Computed values

| Compound | Space group | Case | observed | Method | Remark | Result |
|---|---|---|---|---|---|---|
| 3R-MoS2 | - | two-dimensional crystal, 3 layers | MoS2 (2H monolayer, P63/mmc): ionisation energy 6.02 eV (monolayer, UPS) | PBE | doubtful | ionization potential 5.18 eV |
| trigonal HgZnSe2 | #156 | (11-20) slab, 8.3 Å film | - | PBEsol | - | surface energy 0.19 J/m² |
| orthorhombic GeSi11 | #25 | neutral H_{i} center, 24-atom cell | - | PBE | - | largest shift of a host atom 0.500 Å |
| Ga2Al2Sb3As | R3m | - | - | WC | doubtful: it includes the strain energy of another functional's geometry | energy of mixing from GaAlSb2 and GaAlAs2 in the R3m structure 17.86 meV/atom |
| Lu2TaNbO8 | P2 | - | - | SevenNet-0 (machine-learned potential) | doubtful: it relaxed to a cell whose proportions differ from the given one's by over 8% | volume 12.6 Å³ per atom |
| monoclinic ScAlN2 | #5 | - | - | PET-OMat-S+D3(BJ) (machine-learned potential) | - | formation energy -1.67 eV per atom |
| Hg3Zn3Se3Te2S | P31m | neutral Hg-on-Zn antisite, 36-atom cell, from the pure elements | - | r2SCAN | - | formation energy 1.04 eV |
| frankdicksonite (BaF2) | - | neutral V_{Ba} center, 24-atom cell | undoped BaF2 (cubic fluorite, Fm-3m): band gap 11.0 eV | PBEsol+D3 | - | calculated widest gap near the Fermi level 6.977 eV; calculated gap between filled and empty levels 0.000 eV |
| GeSi5N8 | I-4 | B substituting for Si (site 2 of 2), 1 in 10 | - | PBE+D3(BJ) | - | net spin moment of the cell 0.993 μB; largest spin moment on one atom 0.037 μB |
| orthorhombic SnGeO4 | #65 | - | - | PBE | - | volume 11.2 Å³ per atom |
| orthorhombic BaPbTi2O6 | #25 | N_{O} center (site 4 of 4), 8.33% N | - | revTPSS | - | calculated widest gap near the Fermi level 0.711 eV; calculated gap between filled and empty levels 0.323 eV |
| theta-Al2O3 | - | (100) slab, 5.7 Å film | - | PBEsol | - | mean distance to the nearest neighbour 1.796 Å; distance between the film's outermost nuclei 3.925 Å; shortest distance between two atoms 1.778 Å |